Computed values

MnFe$_{3}$Co$_{3}$Rh in P4/mbm, No. 127 / DFT-r2SCAN / largest local moment 3.54 μB / net magnetization 2.27 T / magnitude of the spin polarization at the Fermi level 50 % / lowest energy among non-FM spin configurations, referenced to FM 150.4 meV per magnetic atom
phosphorus oxynitride in P1, No. 1 / DFT-r2SCAN / formation energy from the elements -1.04 eV per atom; vs observed: PON (alloy, I-42d): formation enthalpy = -371.7 kJ/mol, or -1.284 eV/atom (298 K, high-temperature solution calorimetry in sodium molybdate melt)
Ca5Fe6O14 in R-3, (0001) surface / DFT-r2SCAN / γ$_{surf}$ 0.91 J/m2
BaTi2Te4 in C2/m / DFT-r2SCAN / theoretical density 5.44 g/cm3 / decomposition energy ΔE$_{d}$ (compound minus competing phases) 74 meV/atom / E$_{coh}$ 4.07 eV per atom / DOS(E$_{F}$) 0.17 per eV per atom
silica in P2, No. 3 / r²SCAN+rVV10 / theoretical density 1.99 g/cm3 / decomposition energy ΔE$_{d}$ (compound minus competing phases) 34 meV/atom / E$_{coh}$ 6.53 eV per atom; vs observed: SiO2 (hexagonal): density = 2650 kg/m³, or 2.65 g/cm³ (298 K); SiO2 (phase not stated): cohesive energy = 433 kcal/mol
Mn2Al9 in P21/c / DFT-r2SCAN / G-modulus 46 GPa / modulus of elasticity 114 GPa
V$_{2}$MoO$_{8}$ in P2$_{1}$/m, No. 11 / DFT-HSE06 / theoretical smallest direct band-gap energy E$_{g}$,dir 2.99 eV
CsKCoH$_{3}$ in P3m1, No. 156 / DFT-r2SCAN / average volume per atom 26.4 Å³/atom
chromium dioxide in Pbcn, No. 60 / r²SCAN+U / B$_{0}$ 231 GPa; vs observed: CrO2 (P42/mnm): bulk modulus = 235 GPa (powder, high-pressure X-ray diffraction)
NiTi2V2N3 in Cmcm / DFT-r2SCAN / largest local moment 0.63 μB / net magnetization 0.00 T / magnitude of the spin polarization at the Fermi level 0.00 % / lowest energy among non-FM spin configurations, referenced to FM -7 meV per magnetic atom
Ta$_{7}$BiP in C2/m, No. 12 / r²SCAN+rVV10 / average volume per atom 19.2 Å³/atom
Cs$_{8}$In$_{6}$Si$_{7}$O$_{26}$ in P1, No. 1 / r²SCANh / theoretical VBM–CBM gap 3.18 eV